Simulation summary

Formula; Space group; System; Method; Remark; Result; expt.
hafnium zinc carbide (Hf₂ZnC); P6₃/mmc; -; DFT-PBEsol; -; "elastic constant C33 215.5 GPa; elastic constant C44 48.87 GPa; Poisson's ratio (Hill average) 0.273; longitudinal speed of sound in a polycrystal 4.472 km/s; transverse speed of sound in a polycrystal 2.499 km/s; elastic Debye temperature 329.1 K"; -
Pb5SSe4; R3m; on the lattice of Hg5SSe4; PET-OMat-S (machine-learned potential); -; lowest optical phonon at the zone centre (negative if imaginary) -40.83 cm⁻¹; -
NbMo₆ intermetallic; R-3m; -; DFT (LDA); -; density of states within about 0.2 eV of the Fermi level 0.531 states/eV per atom; -
NbVMo₂ intermetallic; P4/mmm; -; hybrid DFT (HSE06); -; "elastic constant C13 159.2 GPa; elastic constant C33 403.3 GPa; elastic constant C44 35.90 GPa; Poisson's ratio (Hill average) 0.380; longitudinal speed of sound in a polycrystal 5.972 km/s; transverse speed of sound in a polycrystal 2.630 km/s"; -
zirconium vanadium niobium nitride (ZrVNb₂N₄); P3m1; -; DFT-PBEsol; -; bulk modulus 314 GPa; -
titanium nickel phosphide (TiNiP); P6₃/mmc; -; hybrid DFT (HSE06); -; "density of states within about 0.2 eV of the Fermi level 0.481 states/eV per atom; shear modulus (Hill average) 91.62 GPa; Young's modulus (Hill average) 236.8 GPa; elastic constant C11 370.0 GPa; elastic constant C12 206.3 GPa; elastic constant C13 97.59 GPa"; -
geikielite (TiMgO₃); -; -; SOGGA; -; formation energy -3.0 eV/atom; formation enthalpy = -1570 kJ/mol (298 K, Kubaschewski's thermochemical tables)
AlHfBi intermetallic; P4/nmm; -; DFT (r2SCAN); -; volume 23 Å³/atom; -
ordered Ga₁.₅Al₁.₅BAs₄; R3m; -; hybrid DFT (HSE06); doubtful: it includes the strain energy of another functional's geometry; formation energy -0.3 eV/atom; -
Mg2HgI4; R-3m; -; DFT (LDA); -; calculated band gap 2.9 eV; -
Ti₃TaAl₄ intermetallic; C2/m; -; DFT (r2SCAN); -; formation energy -0.4 eV/atom; -
In₂PbS₂Te₂; R3m; -; optB88-vdW; -; formation energy -0.5 eV/atom; -
CaB₂TiO₆; R-3c; -; DFT (r2SCAN); doubtful; mean electron effective mass 4.22 m_e; -
MgMnCo₂ intermetallic; P4/mmm; ε_biax = -2.25% in the (001) plane; HSE03; "doubtful: it relaxed to a cell whose proportions differ from the given one's by over 8%; without LO-TO splitting"; highest zone-center phonon frequency 253 cm-1; -
AlGa₃NAs₃; P3m1; -; DFT-PBEsol; -; volume 20 Å³/atom; -
NiCu₂Sn intermetallic; Amm2; lattice fixed to that of AgCu₂Sn; SOGGA; -; density of states within about 0.2 eV of the Fermi level 0.535 states/eV per atom; -
TiRu3; P63/mmc; -; DFT (r2SCAN); -; density of states within about 0.2 eV of the Fermi level 1.154 states/eV per atom; -
magnesium lanthanum titanium oxide (MgLa₂TiO₆); R-3; -; hybrid DFT (HSE06); -; calculated smallest direct gap 5.093 eV; -
CdGeN₂; I-42d; -; hybrid DFT (HSE06); -; calculated smallest direct gap 2.042 eV; -
wurtzite BAs; P6₃mc; -; DFT (r2SCAN); -; static dielectric constant 9; -
Fe₇Al₂ intermetallic; P-3m1; ε_biax = +3.6% in the (0001) plane; DFT-PBEsol; -; "density of states within about 0.2 eV of the Fermi level 0.773 states/eV per atom; spin polarisation near the Fermi level -19.07 %; largest spin moment on one atom 2.435 μB; energy relative to the unstrained cell 32.70 meV/atom; mean in-plane stress, positive in tension 12.44 GPa"; -
Cu₃SeF₂; Immm; -; DFT-PBEsol; -; formation energy -0.7 eV/atom; -
HPbSeCl; C2/m; ε_biax = +3% in the (001) plane; MS0; -; calculated smallest direct gap 2.100 eV; -
titanium selenide (TiSe₂); P6₃mc; +1.6% biaxial strain in (0001), no Poisson relaxation; r²SCAN+D3(BJ); without LO-TO splitting; highest zone-center phonon frequency 306 cm-1; -